First-principles data

compound	space group	case	functional	remark	enthalpy of formation [eV atom⁻¹]	measured
Ni5PdC2	C2	-	r²SCAN	-	0.1	-
TiNb3Mo4	Pmmm	-	LDA	doubtful: it includes the strain energy of another functional's geometry	-0.1	-
Rb2NiBr5	I4mm	-	r²SCAN	-	-1.4	-
TiVO3	R3c	-	RPA@r²SCAN	not the ground state	-2.8	-
RbHgBr3	C2/m	-	PET-OMat-S (machine-learned potential)	-	-1.1	-
Pt2Au3Ag2	C2/m	-	OFR2	doubtful: it includes the strain energy of another functional's geometry	0.0	-
Sr2Sc2O5	C2/m	-	HSE	-	-3.3	-
NiTa2S6	C2/m	sheet, 1 layer	BEEF-vdW	doubtful: it includes the strain energy of another functional's geometry	-0.8	-
Hf3Ti4C2N5	R3m	-	LDA	doubtful: it includes the strain energy of another functional's geometry	-2.0	-
NiHf	P31m	-	WC	doubtful: it includes the strain energy of another functional's geometry	-0.4	NiHf (Cmcm): formation enthalpy = -96.6 kJ/mol, or -0.5006 eV/atom (298 K, direct synthesis calorimetry)
Zr2GaC	P63/mmc	-	GGA-PBEsol	-	-0.8	-
Ti5Pd2NiSi8	Pm	-	r²SCAN	-	-0.5	-
CaGa3Al	I4mm	-	r²SCAN+SOC	doubtful: it includes the strain energy of another functional's geometry	-0.4	-
Ti3Mn5	Im-3m	-	optB88-vdW	doubtful: it includes the strain energy of another functional's geometry	-0.2	-
CsIF	I4/mmm	-	PBEsol+D3	-	-2.2	-
Hf2Au3	I4/mmm	-	GAM	doubtful: it includes the strain energy of another functional's geometry	-0.2	-
Ca4Se3	R-3m	-	PET-OMAD-S (machine-learned potential)	-	-1.7	-
PdAuAg	C2	-	BEEF-vdW	doubtful: it includes the strain energy of another functional's geometry	-0.1	-
Bi2Sb4Se3Te6	Cm	-	HSE06+D3(BJ)	doubtful: it includes the strain energy of another functional's geometry	-0.2	-
InGa2BAs4	Cm	-	HSE	-	-0.2	-
LaRh2P2	I4/mmm	-	GGA-PBEsol	-	-1.2	-
GdCoB2	Cc	-	GGA-PBEsol	-	-0.3	-
Cs2LiDyBr6	P4/mmm	-	r²SCAN	doubtful: it includes the strain energy of another functional's geometry	-2.2	-
SrAgCrTe3	P21/m	-	GGA-PBEsol	-	-0.6	-